Calculated properties

compound; symmetry; case; functional; remark; result; experimental value
CaRaSe2; R-3m; on the lattice of RaPbSe2; PET-MAD-S 1.6 (machine-learned potential); -; lowest zone-centre optic mode frequency (negative when imaginary) 68.08 cm-1; -
YSc3O6; R-3; -; HSE; -; calculated bandgap 5.9 eV; -
Te4Sb3AsBr4; Cm; on the lattice of Te4Sb3AsI4; PET-MAD-S 1.6+D3(BJ) (machine-learned potential); without LO-TO splitting; maximum zone-center phonon frequency (no LO-TO splitting) 193 cm-1; -
MoB; I4_1/amd; +1.6% biaxial strain in the (100) plane; r2SCAN+rVV10+SOC; -; atomic volume 10 Å³/atom; unstrained MoB (I41/amd): volume 10.23 Å³/atom (diffraction)
ordered In0.2Al0.8N; R-3m; at 4 GPa; DFT-LDA; -; atomic volume 9 Å³/atom; -
Ag4Zn2Si2Se5S3; P1; -; GGA-PBEsol; -; conduction-band effective mass 0.14 m0; -
Cd2La2Sb2N; I4/mmm; -; r2SCAN+D3(BJ); -; formation energy from the elements -0.8 eV per atom; -
AgPt7; Fm-3m; -; EAM (force field); -; lowest zone-centre optic mode frequency (negative when imaginary) 68.96 cm-1; -
Hg3PbMg2Se3Te3; Cm; -; r²SCAN; -; formation energy from the elements -0.6 eV per atom; -
chalcopyrite CuGaS2; I-42d; -2% uniaxial strain along [110]; HISS+SOC; -; calculated bandgap 2.9 eV; unstrained CuGaS2 (chalcopyrite, I-42d): band gap 2.38 eV (298 K)
MoZrHf2Si2; Fmm2; -; GGA-PBEsol; -; "density of states within about 0.2 eV of the Fermi energy 0.651 states/eV per atom; Voigt–Reuss–Hill shear modulus 106.7 GPa; E_Hill 263.2 GPa; orientationally averaged unscreened plasma frequency 3.556 eV; bulk resistivity × MFP, directional mean 14.96 10⁻¹⁶ Ω m²; Poisson's ratio (Hill) 0.233"; -
BiRb2CsF6; R3; -1% biaxial strain in the (0001) plane; HSE; -; atomic volume 24 Å³/atom; -
Ga2Ni2ScLa; P-3m1; on the lattice of LaScNi2Sn2; r²SCAN; doubtful: a control may not isolate what it is meant to, or may not be quite as described; average nearest-neighbor distance 2.637 Å; -
Sn4SrS5; Immm; -; r²SCAN; -; atomic volume 25 Å³/atom; -
ZnHgCdS3; P3m1; -; PET-MAD-S 1.6 (machine-learned potential); without LO-TO splitting; maximum zone-center phonon frequency (no LO-TO splitting) 323 cm-1; -
W2MoN3; Cm; -; HISS+SOC; -; density of states within about 0.2 eV of the Fermi energy 0.412 states/eV per atom; -
AuRb2Cs2I3; Cmmm; -; PET-MAD-S 1.6+D3(BJ) (machine-learned potential); -; θ_D^el 103.1 K; -
AlYGe; P-6m2; -; HSE; doubtful: it includes the strain energy of another functional's geometry; formation energy from the elements -0.7 eV per atom; -
MgZn7S2O6; P3m1; -; r2SCAN+D4; doubtful: it includes the strain energy of another functional's geometry; alloy formation enthalpy from the P3m1 parent compounds MgZn7O8 and MgZn7S8 45.08 meV per atom; -
Au2VNb; P4/mmm; -; PBEsol+SOC; doubtful: it includes the strain energy of another functional's geometry; alloy formation enthalpy from the P4/mmm parent compounds NbAu and VAu 14.44 meV per atom; -
Cu2RuTi; P4/mmm; -; GGA-PBEsol; -; "C13 142.4 GPa; C33 288.9 GPa; C44 121.2 GPa; orientationally averaged unscreened plasma frequency 2.668 eV; intraband plasma energy for polarisation parallel to the basal plane 2.558 eV; Drude plasma frequency for light polarized along c 2.875 eV"; -
ordered BiSbSTe1.5Se0.5; Cm; -; DFT-LDA; doubtful: it includes the strain energy of another functional's geometry; alloy formation enthalpy from the Cm parent compounds BiSbSTe2 and BiSbSSe2 15.78 meV per atom; -
Rh9V2Hf; P-3m1; +1.6% biaxial strain in the (0001) plane, other dimensions held; HSE; -; "density of states within about 0.4 eV of the Fermi energy 0.451 states/eV per atom; strain energy per atom 13.97 meV per atom; average in-plane stress (tensile positive) 9.771 GPa"; -
ScFeF6; R-3; on the lattice of FeAuF6; MACE-MPA-0 (machine-learned potential); -; lowest zone-centre optic mode frequency (negative when imaginary) 70.52 cm-1; -
InIrCa2N; P4/mmm; -; HSE; -; atomic volume 20 Å³/atom; -
In2Al5As4Bi3; R3m; -; GGA-PBEsol; -; "C44 20.20 GPa; Poisson's ratio (Hill) 0.304; longitudinal wave velocity of the polycrystalline aggregate 3.865 km/s; transverse acoustic velocity v_T in polycrystalline form 2.050 km/s; θ_D^el 224.6 K"; -
Hf3GeO8; Pmmm; -; r²SCAN; without LO-TO splitting; maximum zone-center phonon frequency (no LO-TO splitting) 860 cm-1; -
VNbB2; Amm2; -; GGA-PBEsol; -; "Poisson's ratio (Hill) 0.191; longitudinal wave velocity of the polycrystalline aggregate 9.142 km/s; transverse acoustic velocity v_T in polycrystalline form 5.651 km/s; θ_D^el 858.2 K"; -
Cd2SiS4; I-42m; +1% uniaxial strain along [100]; DFT-LDA; -; atomic volume 23 Å³/atom; -
Cu4PdSr; P-6m2; -; HSE; without LO-TO splitting; maximum zone-center phonon frequency (no LO-TO splitting) 221 cm-1; -
CuPt-type AgPd; -; -; SevenNet-l3i5 (machine-learned potential); -; atomic volume 17 Å³/atom; -
Zr3N2; R-3m; +2.4% uniaxial strain along [1-100], other dimensions held; rev-vdW-DF2; -; density of states within about 0.2 eV of the Fermi energy 0.531 states/eV per atom; -